GGA-PBE predicts that Fe2Cr2Ti3B3 (R-3m) has a lattice constant a of 2.987 Å and a lattice constant c of 47.38 Å.

r²SCAN predicts that ScY (R-3m) (on the lattice of CeY) has a N(E) within ~0.2 eV of E_F of 1.925 states/eV per atom and a mean Fermi velocity ⟨v_F⟩ of 2.540 10⁵ m/s.

r2SCAN+rVV10 predicts that MoW2Ta (C2/m) (C2/m order with 67% unlike pairs) (remark: doubtful) has a N(E) within ~0.4 eV of E_F of 0.407 states/eV per atom.

SCAN predicts that Ti2SnPb3O9 (Pmm2) has an average electron effective mass of 0.62 m0.

In the lab, NiAs2 (Pnnm) shows a volume of 16.29 Å³/atom (diffraction). GGA-PBE gives rammelsbergite (NiAs2) (Pnnm) a cell volume per atom of 16.7 A^3/atom.

In experiments on unstrained TiO2 (anatase, I41/amd), the electron mass is 1 m_e (smallest effective mass, slightly oxygen-deficient). r2SCAN+rVV10 gives anatase TiO2 (-3% biaxial strain in the (110) plane, other dimensions held) an average electron effective mass of 0.56 m0.

GGA-PBEsol gives CoAgCs2F6 (Fm-3m) a ρ_calc of 5.527 g cm⁻³, an average nearest-neighbor distance ⟨d_NN⟩ of 2.222 Å, a lattice constant a of 8.693 Å and a mean bond length between the Cs site and its 12 nearest neighbours of 3.081 Å.

PBE+D3(BJ) predicts that PtHfSe4 (P2/m) has a shortest Hf–neighbor distance in the first coordination shell of 2.650 Å and a longest Hf bond length in the first coordination shell of 2.669 Å.